DFT results

When body-centered tetragonal indium (biaxial ε_∥ = +0.5%, (001) plane) is calculated with PET-OMAD-S (machine-learned potential), the volume is 25.6 Å3/atom. As measured, unstrained In (I4/mmm) has a volume of 26.14 Å³/atom (diffraction).

We ran PBE+D4 on magnesium antimonide (P3̄m1, #164) (P = 4 GPa) and found that its volume is 24.4 Å3/atom. As measured, Mg3Sb2 (P-3m1) at ambient pressure has a volume of 26.18 Å³/atom (diffraction).

We ran DFT-PBE on chalcopyrite zinc tin phosphide (I4̄2d, #122) and found that its volume is 23.2 Å3/atom.

We ran DFT-r2SCAN on TiPd₂ (I4/mmm, #139) and found that its volume is 15.2 Å3/atom.

When Cd₂HgSSe₂ (I4̄m2, #119) is calculated with DFT-PBEsol, the volume is 27.3 Å3/atom.

When breithauptite (nickel antimonide) (uniaxially strained by +1.5% along [0001]) is calculated with DFT-PBEsol, the volume is 16.9 Å3/atom. When unstrained NiSb (P63/mmc) is measured, the volume is 17.22 Å³/atom (diffraction).

When ordered AlP₀.₅As₀.₅ (P4̄m2, #115) (biaxial ε_∥ = +2%, (001) plane) is calculated with DFT-PBEsol, the volume is 22.0 Å3/atom.

We ran DFT-r2SCAN on ordered Nb₀.₅Ta₀.₅Mo (Fm3̄m, #225) and found that its volume is 16.7 Å3/atom.

We ran PET-OMAD-S (machine-learned potential) on NaLi3Cl4 (Pm-3m) and found that its volume is 17.9 Å3/atom.

We ran DFT-PBE on cubic cadmium telluride and found that its volume is 35.9 Å3/atom. Experiment gives CdTe (F-43m) a volume of 34.01 Å³/atom (diffraction).

We ran DFT (LDA) on RuIrAgCu (P3m1) and found that its volume is 13.6 Å3/atom.

We ran DFT (LDA) on α-Sn (Fd-3m) and found that its volume is 34.3 Å3/atom. In experiments on it, the volume is 34.19 Å³/atom (diffraction).

When Nb₂CN (P4/mmm, #123) is calculated with DFT (LDA), the volume is 10.6 Å3/atom.

When half-Heusler lithium zinc arsenide is calculated with DFT-PBEsol, the volume is 17.0 Å3/atom.

When Ge₂SiC (P4̄m2, #115) (uniaxially strained by -2% along [001]) is calculated with PBE+D3, the volume is 16.6 Å3/atom.

When 2H-silicon carbide (P6₃mc, #186) (biaxial ε_∥ = -1.6%, (112̄0) plane) is calculated with r²SCAN+D4, the volume is 10.0 Å3/atom. Experiment gives unstrained SiC (P63mc) a volume of 10.34 Å³/atom (diffraction).